With GGA-PBEsol, we obtain for Mo2CSi (space group Pmm2) a Poisson's ratio νH in the Hill approximation of 0.336, an aggregate compressional wave velocity VP of 6.969 km s⁻¹, a vt (polycrystal) of 3.462 km s⁻¹ and a ΘD (elastic) of 496.8 K. With DFT-LDA, we obtain for LaIr2B2N (space group I4/mmm) an average DOS within approximately ±0.2 eV of the Fermi level of 0.184 states/eV per atom. Calculations on WNbC2 (space group R3m) with GGA-PBEsol yield an average volume per atom of 10.7 Å^3/atom. Calculations on Ta2MoAlN2 (space group P4/nmm) with DFT-LDA yield a ΔEf of -0.91 eV/atom. With r²SCAN+SOC, we obtain for MgCd3S2Se2 (space group R3m) an average volume per atom of 21.0 Å^3/atom. With r²SCAN, we obtain for MgCd2S3 (space group I-4m2) (+1% [001] uniaxial strain) a theoretical direct band gap of 2.183 eV. With r²SCAN, we obtain for Ag2CdSnSSe3 (space group Cm) (remark: doubtful: the gap is so narrow that the bands may be inverted) an electron effective mass of 0.06 m_0. Calculations on SrMg2Bi2 (space group I4/mmm) (biaxial ε∥ = +1%, (001) plane) with HSE yield a lattice parameter a of 4.607 Å, a c-axis length of 14.83 Å, a density of 5.845 g/cm³, an average nearest-neighbor distance of 3.118 Å, a minimum distance from Sr to its nearest neighbors of 3.746 Å and a longest Sr–neighbour distance in the first coordination sphere of 3.746 Å. Calculations on TiMoPt2Al4 (space group Pmmm) with BEEF-vdW yield an average volume per atom of 15.3 Å^3/atom. With DFT-LDA, we obtain for Hf3TiO8 (space group C2/m) (under biaxial strain of -2.4% in the (001) plane, other dimensions fixed) a theoretical VBM–CBM gap of 2.69 eV. Calculations on Ga2SiSe (space group I-42d) with HSE yield a theoretical VBM–CBM gap of 1.78 eV. With r²SCANh, we obtain for ScAlO3 (space group R3c) a theoretical VBM–CBM gap of 6.27 eV. Calculations on Ta2CrFe (space group Fm-3m) (biaxial ε∥ = +1%, (001) plane) with HSE yield a theoretical VBM–CBM gap of 0.00 eV. Calculations on CuAl2Se3Br (space group Cm) (using the CuAl2Se3I cell parameters) with HSE yield a theoretical VBM–CBM gap of 2.33 eV. With r²SCAN, we obtain for BaAlGaO4 (space group P1) a total (electronic + ionic) dielectric constant of 11.2. Calculations on CaMgAgLa (space group F-43m) with HSE yield a theoretical VBM–CBM gap of 0.00 eV. With rSCAN, we obtain for Ti2PdAu (space group Fm-3m) (using the Sc2PdAu cell parameters) an average DOS within approximately ±0.2 eV of the Fermi level of 1.056 states/eV per atom, an average vF of 3.210 10⁵ m/s, a spin polarization around the Fermi energy of 33.48 % and a max. atomic spin moment ms of 0.818 μ_B. With r²SCAN, we obtain for LuTiSi (space group P4/nmm) (using the LuTiGe cell parameters) an electrical resistivity at 300 K of 44.9 μΩ·cm. Calculations on Y4Se3S3 (space group Pmc2_1) with GGA-PBEsol yield a vt (polycrystal) of 2.658 km s⁻¹ and a ΘD (elastic) of 313.6 K. With PET-OMat-S (machine-learned potential), we obtain for SnPb3STe2Se (space group Pm) a ΔEf of -0.44 eV/atom. Calculations on Al2PAsO8 (space group Cmmm) (+2.4% shear, axes [001] and [100]) with DFT-LDA yield a theoretical VBM–CBM gap of 1.86 eV. Calculations on NbTe2 (space group R3m) with rVV10 (remark: without LO-TO splitting) yield an ω_max(Γ) of 224 cm⁻¹. Experiment gives NbTe2 (monoclinic distorted 1T, C2/m) a highest zone-centre phonon of 254.1 cm⁻¹ (Raman spectroscopy). With r²SCAN, we obtain for Rb2TeBr4I2 (space group C2/m) an average volume per atom of 39.3 Å^3/atom. With PET-OMAD-S (machine-learned potential), we obtain for ZrAl3 (space group R-3m) an average volume per atom of 16.9 Å^3/atom. As measured, ZrAl3 (I4/mmm) has a volume of 17.28 Å³/atom (diffraction).